Crystal & Symmetry & Case & lab value & Method & Remark & Result \\
\hline
ZrMo₃N₄ & P3̄m1 & - & - & PBEsol & - & average volume per atom 10.3 Å³/atom \\
AlCo & Pm-3m & on the lattice of TiCo & - & WC & - & total magnetic moment per atom 0.00 μ_B/atom \\
Cu₂WS₄ & - & freestanding sheet, +4% uniaxial strain in its plane, at right angles to a shortest lattice vector & - & PW91+U & - & hole effective mass (harmonic mean over directions) 0.622 m₀; E_strained − E_unstrained 9.243 meV per atom; uniaxial stress (tension positive) 1.687 N/m \\
Co₂NiCu₂ & P3m1 & +1.5% uniaxial strain along [0001] & - & WC & - & computed band-gap energy 0.00 eV \\
W₃CrO₁₂ & Pmmm & - & - & PBE & - & unit-cell parameter a 3.792 Å; b 5.326 Å; unit cell dimension c 10.66 Å; ρ_calc 6.136 g/cm3; average nearest-neighbor distance 1.873 Å \\
CsAlSeTe & Fmmm & - & - & HSE06@PBE & - & computed lowest direct bandgap 3.005 eV \\
SrTiO₃ & Imma & - & SrTiO3 (perovskite): band gap = 3.2 eV (n-type anode, band-gap light photon energy) & RPBE & - & computed band-gap energy 1.97 eV \\
TiFe5Co6 & P2/m & +0.75% shear strain between [001] and [010] & - & LDA & doubtful & DOS near EF (about ±0.4 eV) 1.071 states/eV per atom; near-EF spin polarization -49.08 % \\
WVB₂ & Pmm2 & - & - & PBE & - & DOS near EF (about ±0.2 eV) 0.586 states/eV per atom; avg. Fermi velocity vF 3.904 10⁵ m/s \\
Sn₄C₃Ge & P4̄m2 & - & - & PBE+D3(BJ) & - & bulk modulus B0 93 GPa \\
InGaAsSb & R3m & - & - & PBE & - & unit-cell parameter a 4.387 Å; unit cell dimension c 21.48 Å; ρ_calc 5.306 g/cm3; average nearest-neighbor distance 2.590 Å \\
TaNbN2 & P-6 & +3% uniaxial strain along [0001], other dimensions held & - & r2SCAN & - & computed band-gap energy 0.00 eV \\
Li₂GaAlO₄ & C2/m & -1% biaxial strain in the (001) plane & - & PBE0@PBE & - & computed lowest direct bandgap 7.269 eV \\
HfNbTi2O8 & Pmmm & - & - & rev-vdW-DF2 & - & average volume per atom 11.4 Å³/atom \\
CuZr & Pm-3m & -2% biaxial strain in the (111) plane & unstrained CuZr (amorphous): density = 7.3 g/cm³ (metallic glass); unstrained CuZr (CsCl type, Pm-3m): a = 3.262 Å & PBEsol & - & unit-cell parameter a 3.207 Å; ρ_calc 7.804 g/cm3; average nearest-neighbor distance 2.750 Å; minimum first-shell distance around Cu 2.750 Å; maximum first-shell Cu–neighbour separation r_max 2.855 Å; strain perpendicular to the (111) plane 2.236 % \\
ErFe₂As₂ & P4/nmm & - & - & PBE & - & formation energy from the elements -0.53 eV/atom \\
BP₂N & Pmm2 & - & - & PBEsol & - & DOS near EF (about ±0.2 eV) 0.201 states/eV per atom; avg. Fermi velocity vF 6.330 10⁵ m/s \\
LiMg & P-6m2 & - & - & PBE+D3(BJ) & - & DOS near EF (about ±0.2 eV) 0.436 states/eV per atom; avg. Fermi velocity vF 9.021 10⁵ m/s \\
VPtSe₄ & C2/m & -1.2% biaxial strain in the (100) plane & - & PBE+D3(BJ) & - & computed band-gap energy 0.00 eV \\
B1 InN & - & +0.75% shear strain between [110] and [001] & unstrained InN (wurtzite, P63mc): band gap = 0.7 eV (298 K, approximate) & LDA & doubtful: the gap is so narrow that the bands may be crossed or inverted & computed lowest direct bandgap 0.922 eV \\
orthorhombic CrVO₄ & Cmcm & - & - & SCAN & - & CBM effective mass 1.10 m₀ \\
Sn₆SSe₂Te₃ & C2/m & +2% biaxial strain in the (001) plane & - & PBEsol & - & unit-cell parameter a 7.612 Å; b 13.19 Å; unit cell dimension c 7.288 Å; ρ_calc 6.224 g/cm3; average nearest-neighbor distance 2.992 Å; minimum first-shell distance around Se 2.995 Å \\
WO₃ & P4̄2₁m & -2% biaxial strain in the (001) plane & - & PET-OMat-S (machine-learned potential) & - & E_strained − E_unstrained 17.30 meV per atom; mean in-plane normal stress in the tension-positive convention -9.538 GPa \\
Ga₂AlAs₃ & Imm2 & -0.8% uniaxial strain along [010] & - & PBE+D3 & - & CBM effective mass 0.05 m₀ \\
Ga₃PAs₂ & P3m1 & on the lattice of In3PAs2 & - & PET-MAD-S 1.6 (machine-learned potential) & - & bulk modulus B0 25 GPa \\
Pb₂HfTiO₆ & R3m & - & - & GLLB-SC & - & CBM effective mass 1.45 m₀ \\
GaAl₂N₃ & Immm & +1.6% uniaxial strain along [100] & GaAl2N3 (alloy, P63mc): band gap = 4.87 eV (film, optical transmittance and reflectance) & HSE06@PBE & - & computed lowest direct bandgap 4.034 eV \\
MgTaOs₂C₄ & P4mm & - & - & PET-OMAD-S (machine-learned potential) & - & average volume per atom 11.6 Å³/atom \\
Nb & Im-3m & at 10 GPa & - & r2SCAN & - & DOS near EF (about ±0.2 eV) 1.376 states/eV per atom; avg. Fermi velocity vF 6.166 10⁵ m/s \\
FeCo2 & R3m & - & - & EAM (force field) & - & average volume per atom 12.0 Å³/atom \\
InAlO₃ & R32 & +1% biaxial strain in the (10-10) plane & - & PBEsol & - & E_strained − E_unstrained 1.874 meV per atom; mean in-plane normal stress in the tension-positive convention 3.140 GPa \\
C14 TiMn₂ & - & +2.4% biaxial strain in the (0001) plane, other dimensions held & - & PBEsol & - & total magnetic moment per atom 0.30 μ_B/atom \\